Crystal & Symmetry & Case & Method & Remark & Result & observed \\
\hline
tetragonal CaMnSi & P4/nmm, No. 129 & - & r2SCAN+rVV10 & - & atomic volume 20.5 A^3/atom & volume 20.82 Å³/atom (diffraction) \\
rhombohedral Cs$_2$NaLi$_4$SbTe$_2$ & R3m, No. 160 & - & HSE06+D3 & - & atomic volume 27.9 A^3/atom & - \\
C3H10PO3N & P21 & - & r2SCAN+rVV10 & - & density ρ 1.57 g cm⁻³; decomposition energy ΔE$_d$ (compound minus competing phases) 69 meV atom⁻¹; E$_{coh}$ 4.23 eV atom⁻¹ & - \\
orthorhombic Ga$_3$Al$_2$O$_6$(AsO$_4$) & Pmn2$_1$, No. 31 & - & G0W0@r2SCAN & - & calculated E$_g$^QP (G₀W₀) 6.28 eV & - \\
BaO3 & P-421m & (211) surface & r2SCAN+rVV10 & may be polar & surface energy γ 0.88 J m-2 & - \\
NaCrF6 & P42/mcm & - & r2SCAN+U+rVV10 & - & atomic volume 12.0 A^3/atom & - \\
monoclinic KNbSiO$_5$ & P2$_1$/c, No. 14 & - & r²SCAN & - & density ρ 3.80 g cm⁻³; E$_{coh}$ 6.10 eV atom⁻¹ & - \\
rhombohedral Ca$_2$HfTiO$_6$ & R$\bar{3}$, No. 148 & - & r²SCAN & - & magnetic moment per atom 0.00 μ_B/atom & - \\
rhombohedral Cs$_2$La$_2$GeTe$_2$ & R$\bar{3}$m, No. 166 & - & vdW-DF-cx & - & density ρ 4.65 g cm⁻³; decomposition energy ΔE$_d$ (compound minus competing phases) 166 meV atom⁻¹; N(E$_F$) 0.58 per eV per atom & - \\
tetragonal NaAgSnTe$_2$ & P4/nmm, No. 129 & - & r2SCAN+rVV10 & - & calculated band gap 0.64 eV & - \\
monoclinic Sc$_3$Hf$_2$N$_5$ & C2/m, No. 12 & - & r²SCAN & - & r²SCAN ΔE$_{ads}$(H) -0.31 eV & - \\
(11$\bar{2}$6)-oriented rhombohedral Cu$_3$Be$_8$Al surface & R3m, No. 160 & - & r²SCAN & - & surface energy γ 2.08 J m-2 & - \\